First-principles data

Task: estimate the PET-MAD-S 1.6 (machine-learned potential) result for hexagonal rhenium diboride.
Answer: volume 9.1 Å³ per atom
Experiment gives it a volume of 9.08 Å³/atom (diffraction).

Task: estimate the LDA result for Au (gold).
Answer: volume 16.6 Å³ per atom
When it is measured, the volume is 16.88 Å³/atom (293 K, diffraction).

Task: estimate the LDA result for TiHfCO in P4/mmm.
Answer: volume 10.5 Å³ per atom

Task: estimate the optB88-vdW result for PtAg2 in P-3m1.
Answer: volume 16.9 Å³ per atom

Q: What does rSCAN give for Be4TeS3 in P-43m?
A: The volume is 16.3 Å³ per atom.

Task: estimate the rigid-ion Morse (force field) result for MgZnO2 in P4/mmm (ε_biax = +2.4% in the (001) plane).
Answer: volume 9.6 Å³ per atom

Q: What does LDA give for B20 PtAl in P213?
A: The volume is 14.1 Å³ per atom.

Task: estimate the MACE-MPA-0 (machine-learned potential) result for ScAuSn in P6_3/mmc.
Answer: volume 20.9 Å³ per atom
When ScAuSn (F-43m) is measured, the volume is 22.04 Å³/atom (diffraction).